Calculated properties

CsCl-type CsAu [Pm-3m]
functional: HSE06
theoretical band gap: 1.17 eV
lab value: optical gap 2.6 eV (CsCl type, 298 K)

rutile HfO2 [P42/mnm]
functional: r2SCAN+rVV10
density: 9.34 g/cm³
cohesive energy: 7.94 eV/atom
lab value: HfO2 (phase not stated): density 10.2 g/cm³, cohesive energy 7.98 eV per atom (atomization enthalpy at 298 K, from measured heats, thermochemical cycle)

monoclinic Ba<sub>4</sub>CuInBi<sub>4</sub> [P2<sub>1</sub>/c]
functional: r2SCAN
theoretical least direct gap: 0.45 eV

Fe4Ge3 [P-4m2]
functional: r2SCAN
density: 7.21 g/cm³
energy above competing phases: 69 meV/atom
cohesive energy: 4.32 eV/atom
states at Fermi level: 0.34 per eV per atom

MnCuZnP2 [P2/m]
functional: r2SCAN+rVV10
largest atomic moment: 4.04 μB
magnetisation: 0.63 T
size of the spin polarisation at Fermi level: 69 %
lead of parallel spins over the best other order: 41 meV per magnetic atom

triclinic HgNbSe<sub>3</sub> [P1]
functional: r2SCAN+rVV10
remark: the magnetic order is undecided
largest atomic moment: 0.55 μB
magnetisation: 0.08 T
size of the spin polarisation at Fermi level: 54 %
lead of parallel spins over the best other order: 3 meV per magnetic atom

KInSe2 [C2/c]
functional: r2SCAN+rVV10
bulk modulus: 23 GPa

Heusler ScNi<sub>2</sub>Al
functional: r2SCAN
net moment: 0.00 μB/atom

orthorhombic PbTiSe<sub>3</sub> [Pnma]
functional: r2SCAN+rVV10
bulk modulus: 35 GPa

cubic BiPO<sub>4</sub> [P2<sub>1</sub>3]
functional: HSE06
theoretical least direct gap: 6.20 eV
theoretical band gap with spin-orbit coupling: 5.11 eV
lab value: BiPO4 (P21/c): band gap 3.92 eV (powder, diffuse reflectance)

tetragonal GaSi<sub>2</sub>Sb [P-42<sub>1</sub>m]
functional: r2SCAN+rVV10
energy of formation: -0.03 eV/atom

orthorhombic VO<sub>2</sub> [Pmma]
functional: r2SCAN+U
theoretical least direct gap: 0.70 eV

Mg5SiP2 [R-3m]
functional: r2SCAN+rVV10
energy of formation: -0.54 eV/atom

tetragonal GeRu<sub>2</sub>O<sub>5</sub> [I4<sub>1</sub>/amd]
functional: r2SCAN
remark: the magnetic order is undecided
largest atomic moment: 0.66 μB
magnetisation: 0.24 T
size of the spin polarisation at Fermi level: 100 %
lead of parallel spins over the best other order: 2 meV per magnetic atom

Al(NO3)2F [C2/c]
functional: r2SCAN+rVV10
density: 2.53 g/cm³
energy above competing phases: -3 meV/atom
cohesive energy: 4.37 eV/atom

trigonal MnRe<sub>2</sub>O<sub>6</sub> [P-31m]
functional: r2SCAN
density: 9.79 g/cm³
cohesive energy: 5.70 eV/atom
states at Fermi level: 0.009 per eV per atom